DFT results

Within r2SCAN meta-GGA, Al$_{3}$RhSc$_{4}$ in P4/mmm is found to have a volume of 18.5 Å³/atom.
Within r2SCAN+rVV10, UCePo$_{4}$ in Imm2 is found to have a volume of 34.7 Å³/atom.
BiCeSe$_{2}$F$_{2}$ in R$\bar{3}$m was studied in r2SCAN meta-GGA, where its volume equals 23.8 Å³/atom.
InY$_{6}$Se$_{5}$ in C2/m was studied in r2SCAN+rVV10, where its volume equals 24.7 Å³/atom.
La2Mg in I4/mmm was studied in r2SCAN meta-GGA, where its volume equals 33.9 Å³/atom.
Within r2SCAN+U, V$_{3}$NbMn$_{2}$O$_{12}$ in C2/m is found to have a volume of 11.6 Å³/atom.
Within r2SCAN meta-GGA, Ga$_{3}$Au$_{4}$CaSr$_{2}$ in P$\bar{4}$m2 is found to have a volume of 23.2 Å³/atom.
InZn$_{2}$Ba$_{3}$ in P4/mmm was studied in r2SCAN meta-GGA, where its volume equals 35.5 Å³/atom.
ThTlRbCl$_{6}$ in P$\bar{3}$1c was studied in r2SCAN+rVV10, where its volume equals 35.2 Å³/atom.
Hg$_{3}$Tl$_{10}$Cl$_{16}$ in I4/m was studied in r2SCAN+rVV10, where its volume equals 28.2 Å³/atom. As measured, it has a volume of 29.49 Å³/atom (diffraction).
Within r2SCAN meta-GGA, Sb$_{2}$P$_{3}$O$_{12}$ in R$\bar{3}$ is found to have a volume of 13.6 Å³/atom. As measured, Sb2P3O12 (P21/c) has a volume of 12.75 Å³/atom (293 K, diffraction).
Within r2SCAN+rVV10, C$_{7}$H$_{8}$BiBr$_{3}$Te in P2$_{1}$/c is found to have a volume of 15.8 Å³/atom.
MnTi$_{2}$Zr in P4/mmm was studied in r2SCAN meta-GGA, where its volume equals 16.6 Å³/atom.
Ta$_{16}$Cu$_{9}$O$_{48}$ in Fmmm was studied in r2SCAN+U, where its volume equals 11.7 Å³/atom.
Within r2SCAN meta-GGA, Bi$_{2}$Sn$_{3}$In$_{8}$ in C2/m is found to have a volume of 28.6 Å³/atom.
Within r2SCAN+rVV10, C$_{10}$H$_{6}$O$_{2}$S$_{2}$ in P2$_{1}$/c is found to have a volume of 11.1 Å³/atom. In the lab, C10H6O2S2 (P21/c) shows a volume of 11.78 Å³/atom (173 K, diffraction).
ThTl$_{2}$Li$_{2}$S$_{4}$ in C2/m was studied in r2SCAN meta-GGA, where its volume equals 24.4 Å³/atom.
Within r2SCAN meta-GGA, LaRh3Ge2 in P6/mmm is found to have a volume of 17.5 Å³/atom.
Within r2SCAN meta-GGA, La2TiN3H in Immm is found to have a volume of 13.7 Å³/atom.
YLa$_{2}$Rb$_{3}$Se$_{6}$ in C2/m was studied in r2SCAN+rVV10, where its volume equals 32.5 Å³/atom.
Within r2SCAN meta-GGA, Ta$_{4}$Ti$_{4}$Ba$_{3}$O$_{21}$ in C2/c is found to have a volume of 13.1 Å³/atom.
PtPb$_{2}$O$_{4}$ in Pbam was studied in r2SCAN meta-GGA, where its volume equals 16.5 Å³/atom. In the lab, it shows a volume of 16.30 Å³/atom (diffraction).
Y3Mg2 in P4/mmm was studied in r2SCAN meta-GGA, where its volume equals 29.0 Å³/atom.
BiK$_{3}$S$_{3}$ in P2$_{1}$3 was studied in r2SCAN+rVV10, where its volume equals 29.3 Å³/atom. Experiment gives it a volume of 30.13 Å³/atom (298 K, diffraction).